DFT results

compound & symmetry & case & lab value & method & remark & result \\
\hline
Ba2CaIrO6 & Fm-3m & +0.8% uniaxial strain along [001] & - & DFT (r2SCAN) & not the ground state; doubtful & DOS within ~0.2 eV of EF 0.920 states/eV per atom \\
Nb6CN2 & P312, #149 & - & - & DFT (PBEsol) & - & V/N 13.3 A^3/atom \\
CuScS2 & I-42d & - & - & DFT (PBE) & - & ρ 3.368 g/cm3; average nearest-neighbor distance 2.374 angstrom; cell parameter a 5.461 angstrom; cell length c 11.42 angstrom; mean distance between the scandium site and the 4 closest atoms 2.459 angstrom \\
MgO & Fm-3m, #225 & (001)-plane biaxial strain: -1.6% & unstrained MgO (Fm-3m): volume = 9.34 Å³/atom (300 K, diffraction) & PET-MAD-S 1.6 (machine-learned potential) & - & V/N 9.1 A^3/atom \\
BiS2 & C2/m, #12 & -0.8% axial strain in the [100] direction & - & DFT (PBE) & - & electron band mass 0.35 m₀ \\
WSeTe & Pm, #6 & under biaxial strain of +2% in the (001) plane, other dimensions fixed & - & DFT (PBE) & - & DOS within ~0.4 eV of EF 0.311 states/eV per atom \\
CsOs2O6 & Fd-3m, #227 & under biaxial strain of +3% in the (001) plane, other dimensions fixed & - & PET-OMAD-S (machine-learned potential) & - & total energy per atom referenced to zero strain 24.55 meV atom⁻¹; mean in-plane stress (negative in compression) 8.461 GPa \\
TaSiC2 & P3m1 & +1% biaxial strain in the (0001) plane & - & DFT (PBEsol) & - & cell parameter a 3.245 angstrom; cell length c 16.20 angstrom; ρ 7.856 g/cm3; average nearest-neighbor distance 1.963 angstrom; minimum first-shell coordination distance d_min of C 1.877 angstrom; longest C–neighbour distance in the first coordination sphere 2.128 angstrom \\
InSc5N6 & Cm, #8 & - & - & rSCAN & - & calculated direct band gap 2.264 eV \\
PtCu & Pm-3m, #221 & - & - & DFT (LDA) & - & E_form -0.09 eV/atom \\
TiO2-II & Pbcn & -2.4% biaxial strain in the (010) plane & - & Buckingham (force field) & - & total energy per atom referenced to zero strain 13.67 meV atom⁻¹; mean in-plane stress (negative in compression) -9.226 GPa \\
Si & I-43m, #217 & external pressure of 1.5 GPa & Si (Fd-3m) at ambient pressure: volume = 20.02 Å³/atom (298 K, diffraction) & spline MEAM (force field) & - & V/N 21.6 A^3/atom \\